DFT results

rhombohedral Mg-Pd-Bi compound Mg4Pd3Bi (R-3m) by r2SCAN meta-GGA -> ρ 6.73 g/cm^3, E_hull (compound itself excluded from the hull) 43 meV atom⁻¹, cohesive energy Ec 3.24 eV per atom, N(EF) 0.29 per eV per atom
orthorhombic iridium(IV) fluoride (IrF4) (Fdd2) by DFT (PBE) -> highest magnetic moment on any atom 0.44 μB, magnetisation μ0M 0.17 T, magnitude of the spin polarization at the Fermi level 100 %, energy gain of the FM state over the most stable alternative spin configuration 20 meV per magnetic atom
orthorhombic PbCu2O3 (lead copper oxide) (Cmme) by r2SCAN meta-GGA -> formation enthalpy -0.90 eV per atom
rhombohedral Dy-Mg compound DyMg7 (R-3m), nonmagnetic calculation by DFT (PBE) -> modulus of elasticity in shear 12 GPa, E-modulus 33 GPa
tetragonal ThSiS (P4/nmm) by DFT (PBE) -> cell volume per atom 22.0 Å^3/atom
orthorhombic Mn4SnTe5 (manganese tin telluride) (C222_1) by r²SCAN+rVV10 -> formation enthalpy -0.44 eV per atom
orthorhombic Ba-Mg-Pb compound BaMg5Pb3 (Cmcm) by r2SCAN meta-GGA -> formation enthalpy -0.33 eV per atom
Li7Sn (R-3m) by DFT (PBE) -> ρ 1.86 g/cm^3, cohesive energy Ec 2.02 eV per atom, N(EF) 0.27 per eV per atom
tetragonal K2CaP4O12 (I-4) by r2SCAN meta-GGA -> formation enthalpy -2.55 eV per atom
quaternary Heusler TiFeCoAl by DFT (PBEsol) -> average sound velocity vm 5.01 km/s, maximum sound velocity over all directions 7.68 km/s, min. single-crystal sound speed (all directions) 4.49 km/s, polycrystalline specific acoustic impedance ρv_L 51.0 MRayl, Cahill minimum thermal conductivity κ_min at 300 K 1.38 W m-1 K-1
tetragonal chromium disilicide (CrSi2) (I4/mmm) by DFT (PBE) -> incompressibility 196 GPa; vs observed: CrSi2 (P6222): bulk modulus = 172 GPa (single crystal)
monoclinic SrThN4 (strontium thorium nitride) (C2/m) by r2SCAN meta-GGA -> formation enthalpy -0.88 eV per atom
monoclinic cesium monosilicide (CsSi) (C2/c) by a fit to the RPA's screening (on r²SCAN's bands) -> range-separation parameter of the model dielectric function 1.10 Å⁻¹
wurtzite-derived manganese germanium nitride by r2SCAN meta-GGA -> maximum altermagnetic spin splitting 0.13 eV, average AM spin splitting 0.022 eV, energy of the lowest non-altermagnetic order relative to the lowest altermagnetic order 34.1 meV per magnetic atom
orthorhombic CsAgBr2 (cesium silver bromide) (Cmcm) by r²SCAN+rVV10 -> ρ 5.02 g/cm^3, E_hull (compound itself excluded from the hull) -5 meV atom⁻¹
ZrNi4Sn (F-43m) by r2SCAN meta-GGA (remark: the magnetic order is undecided) -> highest magnetic moment on any atom 0.21 μB, magnetisation μ0M 0.09 T, magnitude of the spin polarization at the Fermi level 24 %, energy gain of the FM state over the most stable alternative spin configuration 3 meV per magnetic atom